DFT results

According to r2SCAN, Al_Cd in CdO [F-43m] (1 in every 16 substituted) has a lattice constant a of 5.041 Å, a mean distance from the doped site to its 4 nearest neighbours of 1.795 Å and a change in volume per atom of -3.111 %. At the PBE level, Ag3Sb [Pmmn] (at a (010) biaxial strain of +1%) shows a lattice constant a of 4.950 Å, a lattice constant b of 5.967 Å and a lattice constant c of 5.440 Å. Experimentally, Ag3Sb (Pmmn) has a = 4.85, b = 5.99, c = 5.24 Å (diffraction, on the paper's own axes). According to PBE, Pt2TiAl6 [C2/m] has a lattice constant a of 5.800 Å, a lattice constant b of 5.811 Å and a lattice constant c of 10.35 Å. According to PBE, Na substituting for Hf in HfMoC2 [P-3m1] (1 in 9) has a lattice constant a of 3.136 Å, a lattice constant c of 5.589 Å, a mean distance from the doped site to its 6 nearest neighbours of 2.436 Å and a change in volume per atom of -0.414 %. According to PBE, paraelectric CsH2PO4 has a lattice constant a of 4.975 Å, a lattice constant b of 6.463 Å and a lattice constant c of 8.015 Å. When it is measured, a = 7.912, b = 6.383, c = 4.882 Å (295 K, on the paper's own axes). According to LDA, SnHfSiO6 [P2] has a lattice constant a of 5.558 Å, a lattice constant b of 6.281 Å, a lattice constant c of 5.665 Å, a density of 3.962 g/cm³, a mean distance to the nearest neighbour of 1.750 Å and a mean distance from Sn to its 4 nearest neighbours of 1.917 Å. At the PBEsol level, Sb4Se3Te3 [P-1] shows a lattice constant a of 4.144 Å, a lattice constant b of 7.182 Å and a lattice constant c of 10.00 Å. At the PBE level, CoPtNiAl3 [C2/m] shows a lattice constant a of 8.202 Å, a lattice constant b of 6.193 Å, a lattice constant c of 6.464 Å, a density of 8.431 g/cm³, a mean distance to the nearest neighbour of 2.504 Å and a β of the conventional cell of 109.2 °. According to PBEsol, Fe3Co5 [Amm2] has a lattice constant a of 4.095 Å, a lattice constant b of 4.907 Å, a lattice constant c of 8.524 Å, a density of 8.963 g/cm³, a mean distance to the nearest neighbour of 2.435 Å and a mean distance from Co to its 12 nearest neighbours of 2.473 Å. At the rev-vdW-DF2 level, Cl_Se (6-fold site) in GeSb2Se2Te2 [R3m] (1 in every 8 substituted) shows a lattice constant a of 4.166 Å, a lattice constant c of 39.99 Å, a mean distance from the doped site to its 6 nearest neighbours of 3.081 Å and a change in volume per atom of 0.505 %. At the PBE level, Si_As in ordered Al0.75In0.25As [P-43m] (1 in every 16 substituted) shows a lattice constant a of 5.839 Å, a mean distance from the doped site to its 4 nearest neighbours of 2.481 Å and a change in volume per atom of 0.051 %. At the PBEsol level, C54 TiSi2 [Fddd] shows a lattice constant a of 4.762 Å, a lattice constant b of 8.182 Å, a lattice constant c of 8.498 Å, a density of 4.174 g/cm³, a mean distance to the nearest neighbour of 2.523 Å and a shortest distance between two atoms of 2.517 Å. As measured, TiSi2 (Fddd) has a = 4.8, b = 8.27, c = 8.55 Å (quoted from Rosenkranz and Frommeyer, on the paper's own axes) and a density of 4.07 g/cm³.